BaMg2S3 (Immm) by HSE => volume 23.0 Å³/atom
Nb3AsTe3 (P63/m, no. 176) by r²SCAN+rVV10, with independent particles => film's extinction coefficient k at 248 nm 2.20, film's refractive index n at 248 nm 2.43
Mg4ZrPd15(113) surface (P4/mmm, no. 123) by r²SCAN => work function 4.40 eV
MgAl2SnN4 (I-42m, no. 121) by r²SCAN => bulk modulus 171 GPa
HfZrO (Pmn21, no. 31) by r²SCAN with the coupling to phonons => Sommerfeld coefficient γ in r2SCAN 2.55 mJ/(mol K²)
orthorhombic scandium molybdate by r²SCAN with the gap of HSE06, with independent particles => film's extinction coefficient k at 193 nm 1.29, film's refractive index n at 193 nm 2.30
Ba3Cu4As4 (C2/m), (201) surface by r²SCAN => work function 2.24 eV
TaRu2(111) surface (Pnma, no. 62) by r²SCAN => surface energy 2.96 J/m2
ScRhSi2 (Pnma, no. 62) by r²SCAN, with independent particles => film's extinction coefficient k at 365 nm 2.78, film's refractive index n at 365 nm 2.90
GaSnO3 (P-31m) by PBEsol, with the gap widened to HSE06's => electronic permittivity with the gap widened to HSE06's 4.0, static permittivity with the gap widened to HSE06's 11.5
tetragonal thallium monoselenide by r²SCAN+rVV10 => volume 28.3 Å³/atom; vs experimental value: volume 28.02 Å³/atom (diffraction)
Ag2NiGeO4 (P2/m, no. 10) by r²SCAN+U => shear modulus 47 GPa, Young's modulus 129 GPa
delta′-LiAl3 by Meep, on r²SCAN => contrast of the mask's dense lines 94.3 %, mask's difference in best focus between two pitches 19.8 nm
NaNbN2 (R-3m, no. 166) by G0W0 from r²SCAN => calculated excess of the least direct gap over the band gap by G0W0, before the exciton 0.27 eV
GaAl3As4 (P-43m) by r²SCAN with the gap of HSE06, with independent particles => highest principal long-wave refractive index 2.92, energy of the single oscillator that stands for its dispersion 4.9 eV
vanadyl molybdate (VMoO5) (P4/n, no. 85) by r²SCAN+U+rVV10 => bulk modulus 38 GPa
CuZn2GaTe4 (I-42m, no. 121) by r²SCAN+rVV10, an upper bound => depth of the polar well 0.0 meV per atom, barrier to reversing the polarisation 0.0 meV per atom
ordered Mg0.25Cd0.25Zn0.5S (I-42m, no. 121) by r²SCAN+rVV10 => lattice thermal conductivity in its best direction at 300 K by the Boltzmann equation in r2SCAN 11.28 W/(m K)
Sc3Al5O12 (Ia-3d, no. 230) by PBE0 => net magnetic moment 0.00 μB/atom
Na4ZnO3 (Cc, no. 9) by r²SCAN+U, at 300 K with vibrations => volume at 300 K with vibrations by r2SCAN+U 14.98 Å³ per atom
La4Te7 (P-42m, no. 111) by HSE => calculated band gap 0.00 eV
half-Heusler MgNiSb (F-43m, no. 216) by r²SCAN => shear modulus 51 GPa, Young's modulus 128 GPa
AgGa5S8 (P-42m) by Boltzmann equation in r²SCAN => share of the lattice thermal conductivity that is tunnelling between modes at 300 K by the Boltzmann equation in r2SCAN 3.87 %, ratio of the best direction's lattice thermal conductivity to the worst's at 300 K by the Boltzmann equation in r2SCAN 3.91, lattice thermal conductivity in its worst direction at 300 K by the Boltzmann equation in r2SCAN 1.36 W/(m K), mean width of the phonons, as a share of their frequency, at 300 K by the Boltzmann equation in r2SCAN 1.74 %, mean lattice thermal conductivity in r2SCAN at 300 K 3.98 W/(m K)
W6Fe7 mu phase by r²SCAN => mean absorption of a small sphere in water from 700 to 1350 nm 3.4 μm² per μm³, mean absorption of a small sphere in water from 400 to 700 nm 10.6 μm² per μm³
La2IrGa (P21/m, no. 11) by r²SCAN => shear modulus 19 GPa, Young's modulus 51 GPa
ordered ZnSnSb0.5As1.5 (C2, no. 5) by r²SCAN+rVV10 => bulk modulus 60 GPa
Y4As3 (R-3m) by r²SCAN+rVV10 => net magnetic moment 0.00 μB/atom
Pt2AuPb4 (R-3m) by r²SCAN => net magnetic moment 0.00 μB/atom
Rb2LiScCl6 (Fm-3m, no. 225) by r²SCAN+rVV10 => density 2.88 g/cm³, energy above competing phases -18 meV/atom, cohesive energy 3.95 eV/atom
LiNi3O4 (C2/m) by r²SCAN+U => net magnetic moment 0.12 μB/atom
beta-gallium(III) selenide by optB86b-vdW => formation energy -0.56 eV/atom; vs experimental value: Ga2Se3 (phase not stated): formation enthalpy -406 kJ/mol
Dy2NiSi2 (C2/m) by r²SCAN => formation energy -0.87 eV/atom